Ta3WN4 (space group Imm2) (-1% biaxial strain in the (010) plane) was studied in LAK, where its density of states within about 0.2 eV of the Fermi level equals 0.270 states/eV per atom.
cubic BaTiO₃ (sheared by +0.75% between the [001] and [110] axes) was studied in PET-OMat-S (machine-learned potential), where its energy relative to the unstrained cell equals 0.285 meV/atom and its shear stress equals 0.907 GPa.
When unstrained Ni3Se4 (C2/m) is measured, the volume is 16.79 Å³/atom (diffraction). Within SevenNet-0 (machine-learned potential), wilkmanite (Ni₃Se₄) (space group C2/m) (+1.5% equibiaxial strain in (010)) is found to have a volume of 17 Å³ per atom.
AlB₃N₄ (space group Pm) (+1% strain applied along the [100] axis) was studied in GLLB-SC (remark: doubtful), where its hole mass (harmonic mean over directions) equals 0.986 m_e.
Within rVV10, CoPbH₃ (space group Cmcm) (biaxially strained by +2.4% in the (010) plane, cell otherwise fixed) is found to have a mean distance to the nearest neighbour of 1.500 Å and a longest distance from H to its first shell of neighbours of 1.691 Å.
When SiBr3 (C2/m) is measured, the volume is 33.76 Å³/atom (173 K, diffraction). Within SevenNet-l3i5+D3(BJ) (machine-learned potential), SiBr₃ (space group C2/m) is found to have a volume of 34 Å³ per atom.
A sheet of C (uniaxially strained in-plane by +2%, normal to a shortest lattice vector, remaining dimensions unchanged) was studied in non-SCC DFTB+LJ (tight binding), where its computed band gap equals 0.0 eV.
A sheet of MoSe2 was studied in DFT (PBE), where its mean electron mass equals 0.53 electron masses.